r2SCAN meta-GGA gives rhombohedral Y₂Co₃Al [R3̄m] a largest atomic moment of 1.72 μB, a magnetisation of 0.45 T, a size of the spin polarisation at Fermi level of 19 % and a lead of parallel spins over the best other order of 9 meV per magnetic atom.
r²SCAN+U gives tetragonal VMoO₅ (vanadyl molybdate) [P4/nmm] a largest atomic moment of 0.66 μB, a magnetisation of 0.00 T and a lead of parallel spins over the best other order of -22.9 meV per magnetic atom. Measurements on VMoO5 (P4/n) find an ordered moment of 0.41 μB (for V, 2 K, neutron powder diffraction).
r2SCAN meta-GGA predicts that Sr2MnRuO6 [P4/m] has a largest atomic moment of 2.97 μB, a magnetisation of 0.10 T, a size of the spin polarisation at Fermi level of 100 % and a lead of parallel spins over the best other order of -31 meV per magnetic atom.
r2SCAN meta-GGA predicts that monoclinic manganese(II) metavanadate (remark: the magnetic order is undecided) has a largest atomic moment of 3.95 μB, a magnetisation of 0.00 T and a lead of parallel spins over the best other order of -1 meV per magnetic atom.
r2SCAN meta-GGA gives BaMnAs2 [Amm2] a largest atomic moment of 4.00 μB, a magnetisation of 0.00 T and a lead of parallel spins over the best other order of -426 meV per magnetic atom.
r2SCAN meta-GGA predicts that rhombohedral WFe₂Co₃Al₄ [R3̄m] has a largest atomic moment of 1.24 μB, a magnetisation of 0.00 T, a size of the spin polarisation at Fermi level of 0.0 % and a lead of parallel spins over the best other order of -23 meV per magnetic atom.
r2SCAN meta-GGA predicts that cubic Mn₃FeN [Pm3̄m] has a largest atomic moment of 3.02 μB, a magnetisation of 0.00 T, a size of the spin polarisation at Fermi level of 0.0 % and a lead of parallel spins over the best other order of -37.3 meV per magnetic atom.
r²SCAN+U predicts that orthorhombic U₃O₈ (uranous-uranic oxide) [Cmmm] has a largest atomic moment of 0.89 μB, a magnetisation of 0.00 T and a lead of parallel spins over the best other order of -12 meV per magnetic atom.